First-principles data

BaAm2Si2S8 [Cc, monoclinic] | DFT-r2SCAN | volume 25 Å³ per atom
Fr2TaSCl5 [I4mm, tetragonal] | r2SCAN+rVV10 | volume 31 Å³ per atom
PrRhZn [Pnma, orthorhombic] | DFT-r2SCAN | volume 20 Å³ per atom
Ag2AuZn2 [C2/m, monoclinic] | DFT-r2SCAN | volume 16 Å³ per atom
PtSiSb [Pbca, orthorhombic] | DFT-r2SCAN | volume 20 Å³ per atom [experiment: volume 18.99 Å³/atom (diffraction)]
BaSr [Imma] | DFT-r2SCAN | volume 61 Å³ per atom
La3Co4Ge4 [I-43m, cubic] | DFT-r2SCAN | volume 19 Å³ per atom
FeV2Se4 [Cm, monoclinic] | DFT-r2SCAN | volume 19 Å³ per atom
LaNiCuGaSn [P4/nmm] | DFT-r2SCAN | volume 19 Å³ per atom
Sr2RhSb2 [C2/m, monoclinic] | r2SCAN+rVV10 | volume 28 Å³ per atom
Ni3IrGa2 [P2/m] | DFT-r2SCAN | volume 12 Å³ per atom
hexagonal perovskite Ba3ErRu2O9 | DFT-r2SCAN | volume 14 Å³ per atom [experiment: volume 14.43 Å³/atom (diffraction)]
YNiPtGa [P6_3mc, hexagonal] | DFT-r2SCAN | volume 18 Å³ per atom
RbCaInCl6 [P-31c] | r2SCAN+rVV10 | volume 31 Å³ per atom
quadruple perovskite CeCu3Fe4O12 [Im-3] | r2SCAN+U | volume 10 Å³ per atom
Y2FeCo [Amm2] | DFT-r2SCAN | volume 21 Å³ per atom
SrMg2SnSi [I4mm, tetragonal] | DFT-r2SCAN | volume 25 Å³ per atom
Ca3Pt2Zn2As4 [P-3m1, trigonal] | DFT-r2SCAN | volume 21 Å³ per atom
Ni3Cu4Ge2 [P-62m, hexagonal] | DFT-r2SCAN | volume 12 Å³ per atom
Ba6P2TeBr3 [C2/m, monoclinic] | r2SCAN+rVV10 | volume 37 Å³ per atom
C3H6Br2Cu2N6 [P2_1/m, monoclinic] | r2SCAN+rVV10 | volume 12 Å³ per atom
K2MoOCl5 (potassium oxopentachloromolybdate(V)) [Pnma, orthorhombic] | r2SCAN+U+rVV10 | volume 24 Å³ per atom [experiment: volume 25.21 Å³/atom (diffraction)]
CaY2Mg6 [P6/mmm] | DFT-r2SCAN | volume 27 Å³ per atom
Na3B20 [Cmmm, orthorhombic] | DFT-r2SCAN | volume 9 Å³ per atom [experiment: volume 9.62 Å³/atom (diffraction)]